Calculated properties

chalcopyrite AgGaTe₂, uniaxially strained by -0.75% along [110]; GLLB-SC; theoretical band gap: 0.83 eV; vs measured: unstrained AgGaTe2 (I-42d): band gap = 1.32 eV
YLu₂F₃Br₆ (C2/m, monoclinic), ε = +1% along [001], all other strain components zero; rVV10; theoretical band gap: 3.40 eV
Ga₃BP₄ (R3m, rhombohedral); GW (G0W0@r2SCAN); theoretical band gap: 1.63 eV
HfFeNiSi₂ (I4̄m2, tetragonal); DFT-HSE06; theoretical band gap: 0.00 eV
AgInSnTe4 (I-4); DD-r2SCANH; theoretical band gap: 1.38 eV
Sr2SnO2SeS (Cm); DFT-PBEsol; theoretical band gap: 1.98 eV
2H-WSe2 (P63/mmc), +2.4% shear strain between [11-20] and [1-100]; N12; theoretical band gap: 1.05 eV; vs measured: unstrained WSe2 (P63/mmc): band gap = 1.2 eV (indirect)
RuNbCN (Amm2, orthorhombic); DFT-r2SCAN; theoretical band gap: 0.00 eV
half-Heusler TiIrAs (F4̄3m, cubic), +1% equibiaxial strain in (001); DFT-r2SCAN; theoretical band gap: 1.00 eV
Hf₄CuN₂S (P6̄m2, hexagonal); DFT-PBEsol; theoretical band gap: 0.00 eV
YTaO₄ (I4₁/amd, tetragonal), keeping the YVO₄ lattice; DFT-HSE06; theoretical band gap: 6.42 eV; vs measured: unstrained YTaO4 (phase not stated): optical gap = 5.0 eV (luminescence excitation spectrum)
ScVB4 (P6/mmm); rev-vdW-DF2; theoretical band gap: 0.00 eV
Zr₂VAuN (P4/mmm, tetragonal); DFT-HSE06; theoretical band gap: 0.00 eV
InGa₇Se₆S₂ (P3m1, trigonal); DD-r2SCANH; theoretical band gap: 2.14 eV
MgNbNi2 (P4/mmm); DFT (LDA); theoretical band gap: 0.00 eV
RbKS₅ (Cm, monoclinic), at 3 GPa; HISS; theoretical band gap: 2.79 eV
Au₂Cu₂SnSb (I4mm, tetragonal), -1% equibiaxial strain in (001); DFT-PBEsol; theoretical band gap: 0.00 eV
Li₄AgBr₅ (R3m, rhombohedral); PBE0-1/3; theoretical band gap: 5.23 eV
ZnAl₂SeS₃ (Cm, monoclinic); DFT-HSE06; theoretical band gap: 3.56 eV
VF₅ (Cc, monoclinic), at 1.5 GPa; r2SCAN+D3(BJ); theoretical band gap: 3.75 eV
InAl₄P₂Sb₃ (R3m, rhombohedral), keeping the InAl₄P₂As₃ lattice; r2SCAN+D3(BJ)-ATM; theoretical band gap: 0.00 eV
LiHg₂AlSe₄ (I4̄, tetragonal); optB88-vdW; theoretical band gap: 1.00 eV
MgPb₂I₆ (C2/m, monoclinic), ε = +3% along [010], all other strain components zero; rVV10; theoretical band gap: 2.30 eV
CdHg₃ZnS₅ (Imm2, orthorhombic), at 2 GPa; DFT-HSE06; theoretical band gap: 1.21 eV
Zn₄HfSn₃O₁₂ (P1̄, triclinic); DFT-HSE06; theoretical band gap: 3.59 eV
Sn₄CdSeTe₄ (R3m, rhombohedral); DFT-HSE06; theoretical band gap: 0.29 eV
2H-MoTe₂; r2SCAN0; theoretical band gap: 1.89 eV; vs measured: band gap = 0.88 eV (2H, 300 K, infrared measurement at ambient conditions)
Ta₂Zr (C2/m, monoclinic); DFT-HSE06; theoretical band gap: 0.00 eV
TlBiSTe (R3m, rhombohedral); DD-RSH-CAM; theoretical band gap: 0.87 eV
Pt₂CdAl (P4/mmm, tetragonal), keeping the Pt₂CdZn lattice; r2SCAN+D3(BJ)-ATM+SOC; theoretical band gap: 0.00 eV
PtAl₃ (P3̄m1, trigonal); DFT-HSE06; theoretical band gap: 0.00 eV
NbMo₂Se₂Te₄ (P3m1, trigonal), at 3 GPa; r2SCAN+SOC; theoretical band gap: 0.00 eV